r²SCAN run on MgCrO4 (magnesium chromate) in I4_1/a, No. 88 finished: volume = 10.4 A^3/atom; vs experimental value: MgCrO4 (Cmcm): volume = 11.78 Å³/atom (diffraction)
r2SCAN+rVV10 run on erniggliite (SnTl2As2S6) finished: mass density = 5.22 g/cm³, energy relative to the most stable decomposition products = -18 meV per atom, atomization energy per atom = 3.36 eV per atom; vs experimental value: density = 5.24 g/cm³ (erniggliite, X-ray density)
r2SCAN+U+rVV10 run on VTi2O4 in Fdd2, No. 43 finished: volume = 10.5 A^3/atom
r2SCAN+rVV10 run on ZrNbTe4 in C2/m finished: heat of formation = -0.76 eV per atom
r2SCAN, against HSE06's band edges run on LaCuW2O8 in P-1, Nb on W's site finished: deepest defect level measured from the nearest band edge = 0.57 eV, EA − EV = 0.57 eV, classical capture barrier = 1.66 eV, acceptor PL peak energy = 1.69 eV
r2SCAN+U run on MnNiZnO4 in Imma, No. 74 finished: highest magnetic moment on any atom = 2.64 μB, μ_0M_s = 0.16 T, min(E_non-FM) − EFM = -34.1 meV per magnetic atom; vs experimental value: MnNiZnO4 (spinel, Fd-3m): saturation moment per atom = 0.124 μB (4.2 K)
r2SCAN+U run on Fe8AsO32P7 in P1, No. 1 finished: highest magnetic moment on any atom = 3.86 μB, μ_0M_s = 0.00 T, min(E_non-FM) − EFM = -16 meV per magnetic atom
r2SCAN+D4 run on Sb4Te2S in R-3m, No. 166 finished: volume = 30.8 A^3/atom
r²SCAN run on Th2S3-type Ti2O3 in Pnma finished: calculated bandgap = 0.27 eV; vs experimental value: Ti2O3 (phase not stated): band gap = 0.2 eV (semiconducting phase below 390 K)
r²SCAN run on B6P (boron subphosphide) in R-3m, No. 166 finished: G = 203 GPa, Young's modulus of elasticity = 460 GPa; vs experimental value: shear modulus = 205 GPa (polycrystal, derived from nanoindentation modulus and X-ray bulk modulus), Young's modulus = 454 GPa (polycrystal, nanoindentation)
r²SCAN run on LiCaBi in Pnma finished: volume = 26.0 A^3/atom
r²SCAN run on stannite Cu2CdSiTe4 in I-42m finished: volume = 28.0 A^3/atom